Calculated properties

- CrCoPt2 in P4/mmm, tetragonal, +1.5% (001) biaxial strain: HSE (remark: doubtful: the cells may be in different spin or electronic states, so their differences needn't come from the stated change) mean atomic volume 14.5 Å^3/atom [measured: unstrained CrCoPt2 (P4/mmm): volume 13.66 Å³/atom (diffraction)]
- NiTiO3 in R-3, rhombohedral: rigid-ion Morse (force field) mean atomic volume 10.5 Å^3/atom
- CaSnTi2O6 in P4mm, tetragonal: GGA-PBEsol mean atomic volume 12.4 Å^3/atom
- TaCoNi2 in I4/mmm, tetragonal: SevenNet-l3i5 (machine-learned potential) mean atomic volume 12.4 Å^3/atom
- Nb5WSi4 in P4/mmm, tetragonal: GGA-PBEsol mean atomic volume 15.5 Å^3/atom
- Mn6Te5S in R3, rhombohedral, uniaxial strain ∥ [11-20]: +1.6%: GGA-PBEsol mean atomic volume 20.5 Å^3/atom
- ZrTeSe4 in C2/m, monoclinic, -1.5% (100) biaxial strain: r²SCAN+D3(BJ) mean atomic volume 26.2 Å^3/atom
- V4Cr in R-3m, -3% uniaxial strain along [0001]: r²SCAN mean atomic volume 12.8 Å^3/atom